First-principles data

formula & space group & method & calculated band gap [eV] & measured \\
\hline
Zr4Hg2C3 & P-3m1 & DFT-r2SCAN & 0.00 & - \\
CuZn₂AlS₄ & I4̄2m, no. 121 & DFT-HSE06 & 3.09 & - \\
La3Y2Al3O12 & Ia-3d & DFT-HSE06 & 5.04 & - \\
rhombohedral chromium trichloride & - & r2SCAN+rVV10 & 2.42 & optical gap = 1.76 eV (single crystal, low-temperature absorbance) \\
magnesium pyrovanadate & C2/m, no. 12 & r2SCAN+U & 2.89 & - \\
TlInP₂ & I4̄2d, no. 122 & r2SCAN+rVV10 & 0.13 & - \\
palladium(IV) oxide & Pnnm, no. 58 & r2SCAN+rVV10 & 0.97 & - \\
BaLa₂ZnSe₅ & Pnma, no. 62 & DFT-HSE06 & 2.30 & - \\
Co₅Rh₆Si & P4/mmm, no. 123 & DFT-r2SCAN & 0.00 & - \\
Ca14Ac7P6NI28 & P1 & DFT-HSE06 & 2.43 & - \\
Cs₆Li₅AlAs₂Te₂Se₂ & Pma2, no. 28 & DFT-HSE06 & 2.04 & - \\
Cd₂Si₂SbAs₃ & P222₁, no. 17 & DFT-HSE06 & 1.19 & - \\
SrZnBeO3 & Cc & DFT-HSE06 & 4.88 & - \\
Sc₂Hf₃CN₄ & I4/mmm, no. 139 & DFT-r2SCAN & 0.00 & - \\
Li₄Mg₂GeSi₃Te₄Se₈ & P1, no. 1 & r2SCANh & 2.44 & - \\
CaHgO2 & R-3m & DFT-HSE06 & 3.81 & - \\
Ba3Ag2O5 & Immm & DFT-HSE06 & 0.00 & - \\
ScRh₅Al₇ & Imm2, no. 44 & DFT-PBEsol & 0.00 & - \\
BaSrLaAlS5 & Ima2 & DFT-HSE06 & 3.07 & - \\
HgIn4Te7 & C2 & DFT-HSE06 & 1.24 & - \\
(SF₆)(F₂) & R3̄, no. 148 & DD-r2SCANH & 13.01 & - \\
CsLa₃Hf₄Sb₂Te₂O₂₄ & P3̄, no. 147 & DFT-HSE06 & 4.93 & - \\
PdHf₂₄Ti₇O₆₄ & Cm, no. 8 & DFT-HSE06 & 3.50 & - \\
BaBi₂V₄O₁₆ & P3̄, no. 147 & DFT-HSE06 & 2.93 & - \\
NaZr₂S₃ & P3̄m1, no. 164 & DFT-r2SCAN & 0.00 & - \\
LiSrCaMg₂AlN₄ & P2/m, no. 10 & DD-RSH-CAM with spin-orbit coupling & 4.07 & - \\
Li3In2AlTe6 & I-42d & DFT-HSE06 & 2.55 & - \\
NbVO₅ & P4/n, no. 85 & r2SCAN+U+rVV10 & 2.33 & - \\
KBaVO₄ & Pnma, no. 62 & PBE0 & 6.54 & - \\
Ag₂CdSnSe₂S₂ & P2₁, no. 4 & r2SCAN+rVV10 & 0.55 & - \\
NaRh₂Au₂In₇ & Cmm2, no. 35 & DFT-r2SCAN & 0.00 & - \\
Mg6GeO8 & Cmcm & DFT-HSE06 & 5.99 & - \\